First-principles data

Task: estimate the PBEsol result for Re3Mn3Pt2 [P-6m2].
Answer: cell volume per atom 13.2 A^3/atom

Q: What does r2SCAN give for Ba3HfSn2O9 [P4/mmm]?
A: The cell volume per atom is 14.2 A^3/atom.

Q: What does PBE give for TiCr$_4$Re$_{24}$ [I-43m, cubic]?
A: The cell volume per atom is 15.2 A^3/atom.

Q: What does PBEsol give for CuAl7 [C2/m] (-1.2% biaxial strain in the (001) plane)?
A: The cell volume per atom is 15.2 A^3/atom.

As measured, unstrained CsI (Pm-3m) has a volume of 47.62 Å³/atom (diffraction).
Q: What does PBEsol give for rock salt CsI (+1% biaxial strain in the (111) plane)?
A: The cell volume per atom is 55.9 A^3/atom.

Q: What does SevenNet-0+D3(BJ) (machine-learned potential) give for GeSi$_5$N$_8$ [R-3m, rhombohedral]?
A: The cell volume per atom is 8.6 A^3/atom.

Experiment gives unstrained HfSiO4 (I41/amd) a volume of 10.73 Å³/atom (diffraction).
Q: What does PET-MAD-S 1.6 (machine-learned potential) give for HfSiO4 [I41/amd] (+2.4% uniaxial strain along [100])?
A: The cell volume per atom is 11.0 A^3/atom.

Q: What does MACE-MPA-0+D3(BJ) (machine-learned potential) give for TiSiC$_2$ [P3m1, trigonal] (+2% biaxial strain in the (0001) plane)?
A: The cell volume per atom is 11.9 A^3/atom.